Computed values

Zn₂Ca [P6/mmm] (+2% (0001) biaxial strain) was studied in r²SCAN, where its volume equals 21.6 Å³ per atom.
When Au3Li (Pm-3m) is measured, the volume is 15.68 Å³/atom (diffraction). Within GGA-PBE, L12 Au₃Li is found to have a volume of 16.9 Å³ per atom.
Li₄NCl [R3̄m] (-1% (0001) biaxial strain) was studied in GGA-PBEsol, where its lowest optical phonon at the zone centre (negative if imaginary) equals 140.6 cm⁻¹ and its mean electronic relative permittivity equals 4.121.
WN₂ [Fd3̄m] (+4.5% axial strain in the [001] direction) was studied in GGA-PBEsol (remark: doubtful), where its hole mass (harmonic mean over directions) equals 0.197 m_e.
AlCuCl₂Br₂ [Cm] (-2% axial strain in the [010] direction) was studied in PBE+D3(BJ), where its lattice constant a equals 12.08 Å, its lattice constant b equals 3.505 Å, its lattice constant c equals 6.586 Å, its density equals 3.867 g/cm³, its mean distance to the nearest neighbour equals 2.404 Å and its shortest distance from Cl to its first shell of neighbours equals 2.280 Å.
Pd₂BaPSb [P4mm] (in the BaPd₂PAs lattice) was studied in GGA-PBEsol, where its density of states within about 0.2 eV of the Fermi level equals 0.388 states/eV per atom.
Within LDA+U, Ta3NbN4O4 [Cm] is found to have a hole mass (harmonic mean over directions) of 1.018 m_e.
Within optB88-vdW, Sn₂GeGa₅ [P3m1] (in the Sn₂GeSi₅ lattice) is found to have a density of states within about 0.2 eV of the Fermi level of 0.495 states/eV per atom.
Ag2NiSn [Fm-3m] (on the lattice of Cu2NiSn) was studied in GGA-PBEsol, where its density of states within about 0.2 eV of the Fermi level equals 0.390 states/eV per atom, its mean Fermi velocity equals 8.393 10⁵ m/s and its largest spin moment on one atom equals 0.000 μB.
When Au (P63/mmc) is measured, the volume is 17.77 Å³/atom (diffraction). hcp Au [P6₃/mmc] was studied in EAM (force field), where its volume equals 17.0 Å³ per atom.
Within PET-OMAD-S (machine-learned potential), Ge₆SiC₅ [Cm] is found to have a formation energy of 0.66 eV per atom.
Within DFT-LDA, Hf6C5 [C2/m] (remark: doubtful: it includes the strain energy of another functional's geometry) is found to have a formation energy of -0.99 eV per atom.
Within GGA-PBE, TiZnO₃ [Pna2₁] (-1.5% (001) biaxial strain) (remark: without LO-TO splitting) is found to have a highest zone-center phonon frequency of 753 cm⁻¹.
In the lab, unstrained AlAs (zincblende, F-43m) shows a smallest direct gap of 3.03 eV (300 K, excitonic gap, photoluminescence). B3 AlAs (+2.25% (001) biaxial strain) was studied in revPBE, where its calculated smallest direct gap equals 1.754 eV.
Heusler SnMnNi₂ [Fm3̄m] was studied in GGA-PBE, where its density of states within about 0.2 eV of the Fermi level equals 0.653 states/eV per atom, its mean Fermi velocity equals 4.518 10⁵ m/s, its spin polarisation near the Fermi level equals -26.68 % and its largest spin moment on one atom equals 3.586 μB.
Within PET-OMat-S (machine-learned potential), Sn5Si7 [Cm] is found to have a bulk modulus of 56 GPa.